Calculated properties

At the rSCAN level, MoPt5 (space group Cm) shows a density of states within about 0.2 eV of the Fermi level of 0.909 states/eV per atom.

According to DFT-PBEsol, Co3Ir (space group Pmm2) (+2% (001) biaxial strain) has a density of states within about 0.2 eV of the Fermi level of 1.126 states/eV per atom, a spin polarisation near the Fermi level of -26.99 % and a largest spin moment on one atom of 1.860 μB.

According to r2SCAN+rVV10, VNbCN (space group R3m) has a density of states within about 0.2 eV of the Fermi level of 0.419 states/eV per atom and a mean Fermi velocity of 4.596 10⁵ m/s.

According to rSCAN, TiIrCo2 (space group P4/mmm) (+1% biaxial strain in the (110) plane) has a density of states within about 0.2 eV of the Fermi level of 0.990 states/eV per atom and a mean Fermi velocity of 3.124 10⁵ m/s.

At the PBEsol+SOC level, TaMoC2 (space group R-3m) (under 9 GPa) shows a density of states within about 0.2 eV of the Fermi level of 0.442 states/eV per atom and a mean Fermi velocity of 5.779 10⁵ m/s.

According to DFT-PBE, TiVCo2 (space group Pmm2) (-1.2% (001) biaxial strain) has a density of states within about 0.2 eV of the Fermi level of 1.173 states/eV per atom, a mean Fermi velocity of 2.377 10⁵ m/s, an energy relative to the unstrained cell of 3.251 meV/atom and a mean in-plane stress, positive in tension of -3.803 GPa.

At the r2SCAN+rVV10 level, 1T''-niobium ditelluride shows a density of states within about 0.2 eV of the Fermi level of 0.385 states/eV per atom.

According to DFT-PBEsol, CaSnBi2 (space group P4/mmm) has a density of states within about 0.2 eV of the Fermi level of 0.550 states/eV per atom.

At the DFT-PBEsol level, tungsten dioxide (space group P42/mnm) (same cell size and shape as SnO2) shows a density of states within about 0.2 eV of the Fermi level of 0.855 states/eV per atom.

At the DFT-PBE level, ordered PdGe0.5Si0.5 (space group P21/m) shows a density of states within about 0.2 eV of the Fermi level of 0.285 states/eV per atom.

According to DFT-r2SCAN, VMoN2 (space group P-6m2) (-1% (0001) biaxial strain) has a density of states within about 0.2 eV of the Fermi level of 0.515 states/eV per atom, an energy relative to the unstrained cell of 4.127 meV/atom and a mean in-plane stress, positive in tension of -7.166 GPa.

At the r2SCAN+rVV10 level, ordered Hf0.5Ti0.5N (space group P-6m2) shows a density of states within about 0.2 eV of the Fermi level of 0.471 states/eV per atom, a mean Fermi velocity of 3.128 10⁵ m/s, a spin polarisation near the Fermi level of 23.97 % and a largest spin moment on one atom of 0.611 μB.

According to DFT-r2SCAN, NbWMo2 (space group Cmm2) (+3% uniaxial strain along [100], other dimensions held) has a density of states within about 0.2 eV of the Fermi level of 0.467 states/eV per atom and a mean Fermi velocity of 6.930 10⁵ m/s.

At the optB86b-vdW level, Mn2P (space group P-62m) shows a density of states within about 0.2 eV of the Fermi level of 0.914 states/eV per atom, a spin polarisation near the Fermi level of 47.56 % and a largest spin moment on one atom of 2.628 μB. When it is measured, the ordered moment is 0.84 μB (powder, for Mn, neutron diffraction).

According to DFT-r2SCAN, Zr2MoHfSi4 (space group Pm) has a density of states within about 0.2 eV of the Fermi level of 0.467 states/eV per atom.

According to PBE+rVV10L, PdNi3Ge2Si2 (space group Pm) (+1.6% biaxial strain in the (100) plane) has a density of states within about 0.2 eV of the Fermi level of 0.317 states/eV per atom and a mean in-plane stress, positive in tension of 3.469 GPa.

At the PW91 level, MnZn3 (space group Cmmm) (same cell size and shape as MnCu3) shows a density of states within about 0.2 eV of the Fermi level of 0.586 states/eV per atom, a mean Fermi velocity of 3.640 10⁵ m/s, a spin polarisation near the Fermi level of -13.48 % and a largest spin moment on one atom of 2.124 μB. As measured, unstrained MnZn3 (α) has an ordered moment of 2.5 μB (for Mn, neutron diffraction).

At the DFT (LDA) level, TaWS2Se2 (space group P-6m2) shows a density of states within about 0.2 eV of the Fermi level of 0.434 states/eV per atom.

At the DFT-r2SCAN level, Na4Hg2SbAs (space group Amm2) shows a density of states within about 0.2 eV of the Fermi level of 0.304 states/eV per atom.

At the DFT-PBE level, Hf2ZrTaSi4 (space group Pmmm) (under 12 GPa) shows a density of states within about 0.2 eV of the Fermi level of 0.488 states/eV per atom.

According to MS2, Pt2Pd2GeSi3 (space group Pm) has a density of states within about 0.2 eV of the Fermi level of 0.261 states/eV per atom.

According to WC, ordered Zr0.2Ti0.8N (space group Immm) has a density of states within about 0.2 eV of the Fermi level of 0.422 states/eV per atom.

According to DFT-PBEsol, HfTa2O6 (space group P-3m1) has a density of states within about 0.2 eV of the Fermi level of 0.284 states/eV per atom.

At the DFT-PBE level, Zr6BiSb (space group P-6m2) (remark: doubtful: the average over energy may be far from the value at the Fermi level itself, and can even change the other way) shows a density of states within about 0.2 eV of the Fermi level of 1.213 states/eV per atom.

At the DFT-PBE level, Ni2PtPd (space group C2/m) shows a density of states within about 0.2 eV of the Fermi level of 1.430 states/eV per atom, a mean Fermi velocity of 2.637 10⁵ m/s, a spin polarisation near the Fermi level of -68.73 % and a largest spin moment on one atom of 0.814 μB.

At the rev-vdW-DF2 level, HfTe2 (space group P-3m1) shows a density of states within about 0.2 eV of the Fermi level of 0.190 states/eV per atom and a mean Fermi velocity of 4.022 10⁵ m/s.

According to DFT (LDA), MgSnGe2Sb4 (space group Cm) (-1.5% uniaxial strain along [010]) has a density of states within about 0.2 eV of the Fermi level of 0.399 states/eV per atom and a uniaxial stress, positive in tension of -1.871 GPa.

According to AM05, W4NS (space group I-4m2) has a density of states within about 0.2 eV of the Fermi level of 0.825 states/eV per atom.

According to WC, a sheet of FeBr2 has a density of states within about 0.2 eV of the Fermi level of 0.959 states/eV per atom, a spin polarisation near the Fermi level of -100 % and a largest spin moment on one atom of 3.486 μB.

At the DFT-PBE level, PtNi5 (space group P2/m) shows a density of states within about 0.2 eV of the Fermi level of 1.668 states/eV per atom, a spin polarisation near the Fermi level of -74.63 % and a largest spin moment on one atom of 0.716 μB.

According to DFT-PBEsol, PrCuAl3 (space group I4mm) (+2.25% shear strain between [110] and [001]) has a density of states within about 0.2 eV of the Fermi level of 1.761 states/eV per atom, a spin polarisation near the Fermi level of 82.24 %, a largest spin moment on one atom of 1.931 μB, an energy relative to the unstrained cell of -0.170 meV/atom and a shear stress of 1.421 GPa.

At the rSCAN level, ordered W0.4Mo0.6 (space group R-3m) shows a density of states within about 0.2 eV of the Fermi level of 0.729 states/eV per atom.